Calculations on the (100) surface of SrAu5Ga in I-4m2 (7.1 Å film) with GGA-PBEsol yield a work function φ of 4.5 eV.

Calculations on the (11-20) surface of IrRhZn4Si2 in P-6m2 (4.0 Å film) with r²SCAN yield a work function φ of 4.7 eV.

Calculations on the (11-20) surface of Au2In2SnBi in R3m (6.9 Å film) with HSE yield a work function φ of 4.3 eV.

Calculations on the (11-20) surface of Mg5Zn in P-6m2 (9.4 Å film) with LDA yield a work function φ of 3.1 eV.

With GGA-PBEsol, we obtain for the (10-11) rhombohedral Ti2PdCu2Zn2 surface in #166 (d_slab = 7.2 Å) a work function φ of 3.9 eV.

With GGA-PBEsol, we obtain for the (110) surface of BeGeSb2 in I-42d (10.3 Å film) a work function φ of 4.7 eV.

Calculations on the (110) tetragonal Ni3ZnAl2 surface in #123 (d_slab = 8.1 Å) with r2SCAN+rVV10 yield a work function φ of 4.9 eV.

With rVV10, we obtain for a two-dimensional (2D) nanosheet of tetragonal Ni5AlSe2 in #139 (1L) a work function φ of 4.9 eV.

Calculations on the (11-20) hexagonal ScInAl surface in #187 (d_slab = 11.6 Å) with HSE yield a work function φ of 4.2 eV.

Calculations on the (100) tetragonal TaIrZn2 surface in #119 (d_slab = 10.4 Å) with HSE yield a work function φ of 4.7 eV.

With HSE12s, we obtain for a film, in (11-20) orientation, of Sc4Pt2CuZn (t_film ≈ 9 Å, surface ∥ parent {110}_cubic) a work function φ of 3.7 eV.

With r²SCAN, we obtain for the (110) surface of Sc5Pd4Zn in P4/mmm (6.9 Å film) a work function φ of 3.7 eV.

Calculations on the (101) tetragonal iron disilicide surface in #123 (d_slab = 7.1 Å) with SG4 yield a work function φ of 4.5 eV. In experiments on FeSi2 (Cmce), the work function is 4.7 eV (film, ultraviolet photoelectron spectroscopy).

With HSE, we obtain for the (100) orthorhombic LaPtGa2Al surface in #44 (d_slab = 4.3 Å) a work function φ of 3.9 eV.

With HSE, we obtain for the (100) surface of YIrZn in Cmcm (6.2 Å film) a work function φ of 3.5 eV.

Calculations on the (110) surface of MgVRu2 in P4/mmm (4.2 Å film) with r2SCAN+rVV10 yield a work function φ of 4.6 eV.

With LDA, we obtain for the (0001) surface of Co in P6/mmm (11.2 Å film) a work function φ of 5.2 eV. In the lab, Co (hcp, P63/mmc) shows a work function of 5.1 eV ((0001) face, 300 K, photoemission).

With HSE, we obtain for the (001) surface of NiCu2Sn4 in C2/m (15.4 Å film) (remark: doubtful) a work function φ of 4.1 eV.

Calculations on the (110) tetragonal ruthenium monoboride surface in #109 (d_slab = 6.0 Å) with HSE yield a work function φ of 4.2 eV.

With SOGGA, we obtain for the (010) orthorhombic MgPtPd4 surface in #65 (d_slab = 5.8 Å) a work function φ of 5.1 eV.

With r²SCAN, we obtain for a sheet of Zr2SeTe3 in Pm (1 layer) a work function φ of 4.9 eV.

Calculations on the (11-20) trigonal NiAuSnBi surface in #156 (d_slab = 6.3 Å) with HSE yield a work function φ of 4.5 eV.

Calculations on a film, in (100) orientation, of Y2Zn2Al (thickness t ≈ 10 Å (ordered-cell indices), Sc substitution at the outermost Y sites) with r²SCAN yield a work function φ of 3.3 eV.

With GGA-PBEsol, we obtain for the (110) tetragonal Sc2NiIn surface in #123 (d_slab = 11.2 Å) a work function φ of 3.8 eV.

Calculations on the (100) orthorhombic Cu5In surface in #65 (d_slab = 5.7 Å) with r2SCAN+SOC yield a work function φ of 4.4 eV.

With GGA-PBEsol, we obtain for the (10-10) surface of Ti6InSb2 in P-62m (6.3 Å film) a work function φ of 4.1 eV.

With LDA, we obtain for the (001) tetragonal Ti4VN4 surface in #87 (d_slab = 8.4 Å) a work function φ of 3.5 eV.

With TM, we obtain for a (100) film of PdAu (about 9 Å thick ({0001} on the underlying hexagonal axes)) a work function φ of 5.3 eV.

Calculations on the (110) cubic Ca2PdAu surface in #225 (d_slab = 5.0 Å) with BEEF-vdW yield a work function φ of 2.8 eV.

Calculations on the (100) tetragonal SrRuFeGe2 surface in #119 (d_slab = 4.1 Å) with GGA-PBEsol yield a work function φ of 3.8 eV.

Calculations on the (10-10) hexagonal TiNbSi surface in #189 (d_slab = 5.9 Å) with HSE yield a work function φ of 3.9 eV.

With GGA-PBEsol, we obtain for a film, in (110) orientation, of Zr2TaFe (thickness ~9 Å, Ru replacing the outermost Fe atoms) a work function φ of 4.1 eV.